Computed values

Calculations on a two-dimensional crystal of 3R-NbS2 (R3m, No. 160) (3 layers) with DFT-PBE yield a DOS near EF (about ±0.2 eV) of 0.856 states/eV per atom.
With PBE+D3(BJ), we obtain for substitutional Al on the Mo site in WMoSe4 (P-6m2, No. 187) (1 in 4) a unit-cell parameter a of 3.310 Å, a c lattice constant of 12.65 Å, an average of the 6 shortest interatomic distances from the doping site of 2.529 Å and a volume change per atom of 1.242 %.
Calculations on neutral Au on the Pt site (11-fold site) in Pt10AuAlP2 (Pmmm, No. 47) (28-atom cell) with DFT-PBE (remark: doubtful) yield a DOS near EF (about ±0.4 eV) of 0.402 states/eV per atom.
With DFT (r2SCAN), we obtain for neutral O in an interstitial position in NbW3S2Se6 (P1, No. 1) (24-atom cell, from the pure elements) (remark: doubtful: it includes the strain energy of another functional's geometry) a ΔEf of 0.03 eV.
With DFT (LDA), we obtain for a (0001)-oriented surface of hexagonal CrSi2 (10.5 Å film) (remark: doubtful: it includes the strain energy of another functional's geometry) an E_surf of 2.23 J m⁻².
Calculations on KSbS2 (C2/c) with PBE0@PBE yield a calculated energy gap of 2.97 eV. In experiments on it, the band gap is 1.67 eV (polycrystal, 300 K, database entry flagged as not calculated).
Calculations on a (11-20)-oriented surface of Mg (R-3m, No. 166) (9.6 Å film) with DFT-PBE yield an average nearest-neighbor distance ⟨dNN⟩ of 3.140 Å, a film thickness t from the outermost nuclear positions of 7.969 Å and a shortest interatomic distance of 3.115 Å.
Calculations on a (001)-oriented surface of scheelite-type AgO4I (11.7 Å film) with DFT-PBEsol (remark: doubtful) yield a DOS near EF (about ±0.2 eV) of 0.095 states/eV per atom.
With r²SCAN+SOC, we obtain for a (311)-oriented surface of alpha-Sn (Fd-3m, No. 227) (12.0 Å film, hydrogen-capped) an ionization potential of 4.75 eV.
With PBEsol+D3(BJ), we obtain for a (11-20)-oriented surface of ZnSiCS (R3m, No. 160) (8.2 Å film) an ionization potential of 4.72 eV.
Calculations on InF3 (R-3c, No. 167) with HSE06@PBE yield a calculated Eg (direct) of 6.296 eV. When InF3 (R-3c) is measured, the band gap is 8.2 eV.
Calculations on a (0001)-oriented surface of β-Si3N4 (7.2 Å film) with DFT (LDA) yield an ionization potential of 5.99 eV.
With DFT (r2SCAN), we obtain for Al2Cu (P-3m1, No. 164) (remark: doubtful) a DOS near EF (about ±0.4 eV) of 0.242 states/eV per atom.
With DFT-PBE, we obtain for a (11-20)-oriented surface of LiNbO3-type ZnSnO3 (R3c, No. 161) (8.0 Å film) a calculated Eg (direct) of 0.923 eV. In the lab, bulk ZnSnO3 (R3c) shows a band gap of 3.4 eV.
With SCAN, we obtain for a two-dimensional crystal of HfSnS4 a CBM depth below vacuum of 6.24 eV.
Calculations on a (010)-oriented surface of HfTiSi4 (Amm2, No. 38) (5.4 Å film) with DFT-PBEsol yield an average nearest-neighbor distance ⟨dNN⟩ of 2.512 Å, a film thickness t from the outermost nuclear positions of 3.837 Å and a shortest interatomic distance of 2.372 Å.
Calculations on substitutional Er on the Ti site in TiO2 (P6222, No. 180) (1 in 9) with DFT (r2SCAN) yield a net spin magnetization integrated over the cell of 4 Bohr magnetons and a largest atomic spin magnetic moment of 3.250 Bohr magnetons.
Calculations on the (010) surface of CoNiGeSi (Pmc21) (11.6 Å film) with DFT-PBEsol yield a workfunction of 4.38 eV.
With SevenNet-0+D3(BJ) (machine-learned potential), we obtain for InGaO3 (R-3, No. 148) a formation enthalpy of -1.79 eV atom⁻¹.
Calculations on SnGe2Si5 (Cm) with r²SCAN+rVV10 (remark: doubtful: it includes the strain energy of another functional's geometry) yield a formation enthalpy of 0.08 eV atom⁻¹.
With DFT (LDA), we obtain for antiperovskite Sc3SnC a DOS near EF (about ±0.4 eV) of 0.456 states/eV per atom.
Calculations on a neutral vacant Mo site in a sheet of MoW2S6 (36-atom cell) with DFT-PBEsol yield a CBM depth below vacuum of 5.39 eV.
Calculations on a (110)-oriented surface of Fe2PtPd (Pmmm, No. 47) (4.3 Å film) with DFT-PBEsol yield an E_surf of 2.01 J m⁻².
Calculations on ZrSi2GeO8 (P2/m) with rigid-ion Morse (force field) yield a maximum zone-centre vibrational frequency of the computational cell of 993.6 cm-1 and an excess enthalpy over a mechanical mixture of P2/m ZrGe3O8 and P2/m ZrSi3O8 of 2.873 meV/atom.